Formula & Space group & Theory & Atomic volume [Å3/atom] & measured \\
\hline
S & C2221, #20 & r2SCAN+rVV10 & 24.8 & S (Fddd): volume = 25.76 Å³/atom (298 K, diffraction) \\
C17H14FNO3 & P21, #4 & r2SCAN+rVV10 & 9.7 & - \\
lead tungsten fluoride PbWF5 & C2/c, #15 & r2SCAN+U & 17.7 & - \\
nickel aluminum silicide NiAlSi & Pnma, #62 & DFT-r2SCAN & 13.8 & - \\
intermetallic Ru3Ir & Pmm2, #25 & DFT-r2SCAN & 13.7 & - \\
strontium lanthanum palladium germanide SrLa2Pd4Ge4 & Immm, #71 & DFT-r2SCAN & 21.6 & - \\
thallium molybdenum oxide Tl3Mo10O30 & C2/m, #12 & r2SCAN+U & 14.6 & - \\
intermetallic Ni9CuSn2 & P4/mmm, #123 & DFT-r2SCAN & 12.0 & - \\